Simulation summary

When the point defect N$_{O}$ in alpha-quartz GeO$_2$ (site fraction 1/18) is calculated with DFT (PBE), the a-axis lattice constant is 5.078 Å, the lattice parameter c is 5.767 Å, the mean dopant-site bond length (CN = 2) is 1.853 Å and the relative variation of the volume per atom is 0.441 %.
We ran DFT (r2SCAN) on the (100) surface plane of LaNiBN (P4/nmm) (7.4 Å thick layer) and found that its electronic density of states near the Fermi level (within about 0.2 eV) is 0.416 states/eV per atom.
When Pt$_9$GaSn$_2$ (P-3m1) is calculated with PET-OMat-S (machine-learned potential), the compression modulus is 196 GPa.
When the (110) surface plane of Co$_2$ZnSn (P4/mmm) (6.4 Å thick layer) is calculated with MACE-MPA-0 (machine-learned potential), the surface formation energy is 1.04 J/m².
When a nanosheet of BiSbSeTe$_2$ (R3m) (1-layer) is calculated with PBE+D3(BJ), the ΔE$_f$ is -0.16 eV per atom.
When ordered Sn$_{0.25}$Ge$_{0.5}$Si$_{0.25}$O$_2$ (C2) is calculated with MACE-MPA-0 (machine-learned potential), the volume per atom is 16.9 Å³ per atom.
We ran optB88-vdW on the (010) surface of Zr3CN2 (Immm) (4.6 Å film) (remark: doubtful: it includes the strain energy of another functional's geometry) and found that its surface formation energy is 1.88 J/m².
When the (001) surface of HfTiO4 (P21) (5.1 Å film) is calculated with DFT (PBEsol), the theoretical minimum direct band gap is 2.915 eV.
We ran DFT (PBEsol) on the point defect Sb$_{Au}$ (q = 0) (next to 9 Au and 3 Sb) in Au$_5$Sb (R32) (simulation box of 24 atoms) (remark: doubtful) and found that its electronic density of states near the Fermi level (within about 0.4 eV) is 0.322 states/eV per atom.
We ran DFT (PBEsol) on the point defect Mg$_{Ga}$ (site 2 of 4) in InGa$_2$N$_3$ (P3m1) (site fraction 1/12) and found that its a-axis lattice constant is 3.298 Å, its lattice parameter c is 16.22 Å, its mean dopant-site bond length (CN = 4) is 2.090 Å and its relative variation of the volume per atom is 0.336 %.
When the point defect C$_{i}$ (q = 0) in TiN (P6$_3$/mmc) (supercell of 36 atoms, under nitrogen-rich conditions) is calculated with SCAN (remark: doubtful: it includes the strain energy of another functional's geometry), the E$_f$ is 5.78 eV.
We ran DFT (PBEsol) on a neutral H interstitial in ZrNb3C2N2 (P3m1) (32-atom cell) and found that its electronic density of states near the Fermi level (within about 0.4 eV) is 0.352 states/eV per atom.
We ran PW91 on ordered Ge$_{0.375}$Sn$_{0.25}$Si$_{0.375}$ (Cm) (remark: doubtful: it includes the strain energy of another functional's geometry) and found that its ΔE$_f$ is 0.16 eV per atom.
When the (11-20) surface of InVC2 (R3m) (8.5 Å film) is calculated with revPBE, the ionization energy is 3.92 eV.
When the point defect Ag$_{Pt}$ (next to 8 Co and 4 Cu) in Co$_3$Pt$_2$Cu$_3$ (P-4m2) (dopant: Ag, 25%) is calculated with DFT (r2SCAN), the electronic density of states near the Fermi level (within about 0.4 eV) is 0.771 states/eV per atom, the spin polarisation in the vicinity of the Fermi level is -70.06 %, the net spin magnetic moment per cell is 12.96 μ_B and the maximum local spin moment is 2.093 μ_B.
In experiments on PbWO4 (I41/a), the volume is 14.87 Å³/atom (1 K, diffraction). When scheelite-type PbWO$_4$ is calculated with DFT (PBE), the volume per atom is 15.7 Å³ per atom.
When a nanosheet of Mo$_3$SSe$_5$ (Cm) (1-layer) is calculated with PBE+D3(BJ) (remark: doubtful), the E$_{vac}$ − E$_{CBM}$ is 3.66 eV.
We ran PET-MAD-S 1.6 (machine-learned potential) on ordered Sn$_{0.125}$Ge$_{0.125}$Si$_{0.75}$C (Cm) and found that its compression modulus is 194 GPa.
When the (100) surface plane of Ba$_2$CaB$_2$O$_6$ (C2/m) (12.6 Å thick layer) is calculated with DFT (PBEsol), the theoretical bandgap energy is 3.10 eV.
When the point defect Zn$_{Cu}$ in L10 NiCu (site fraction 1/16) is calculated with r2SCAN+rVV10 (remark: doubtful), the electronic density of states near the Fermi level (within about 0.4 eV) is 1.013 states/eV per atom.
We ran SevenNet-l3i5 (machine-learned potential) on the point defect P$_{i}$ (q = 0) in GaP (I-4m2) ((001) biaxial strain ε = +1.2%, 32-atom cell, P-rich limit) and found that its E$_f$ is 2.47 eV.
When the (010) surface plane of ordered NbW$_{0.5}$Mo$_{1.5}$ (Cmm2) (9.0 Å thick layer) is calculated with DFT (PBE), the electronic density of states near the Fermi level (within about 0.2 eV) is 0.794 states/eV per atom.
We ran DFT (r2SCAN) on Y4Pt4Sn3Ge (P-43m) and found that its ΔE$_f$ is -1.10 eV per atom.
We ran WC on the (100) surface plane of TiNbO$_4$ (I-4m2) (7.8 Å thick layer) and found that its magnetic moment is 0.00 Bohr magnetons per atom.
We ran DFT (r2SCAN) on the (11-20) surface of GeSi3C3Sn (P3m1) (8.4 Å film) and found that its vacuum work function is 4.81 eV.
When the point defect Va$_{Al}$ (q = 0) in theta-Al$_2$Cu (supercell of 24 atoms, under aluminum-rich conditions) is calculated with PET-OMat-S (machine-learned potential), the E$_f$ is 0.96 eV.
Experiment gives bulk Pd3Fe (Pm-3m) a band gap of 0 eV (a metal, no gap). When the (111) surface plane of L12 Pd$_3$Fe (Pm-3m) (11.0 Å thick layer) is calculated with DFT (PBE), the theoretical bandgap energy is 0.00 eV.
When a nanosheet of ordered W$_{0.5}$Mo$_{0.5}$SSe (Cm) (2 monolayers) is calculated with optB88-vdW, the hole eff. mass (directional harmonic avg.) is 1.173 m_0.
We ran PBE+D3(BJ) on the point defect I$_{Se}$ (site 1 of 3) in ordered SnS$_{1.25}$Se$_{0.75}$ (P1) (site fraction 1/6) and found that its ΔE$_{sub}$ is -0.12 eV.
When the (110) surface of zinc-blende InSb (F-43m) (6.9 Å film) is calculated with PET-OMat-S (machine-learned potential), the surface formation energy is 0.36 J/m².
We ran TPSS on the (11-20) surface plane of ordered In$_{0.5}$Al$_{0.5}$N (P3m1) (9.8 Å thick layer) (remark: doubtful: it includes the strain energy of another functional's geometry) and found that its surface formation energy is 1.34 J/m².
We ran PBEsol+D3(BJ) on the (001) surface plane of rocksalt CsCl (Fm-3m) (10.3 Å thick layer) and found that its E$_{vac}$ − E$_{CBM}$ is 1.05 eV.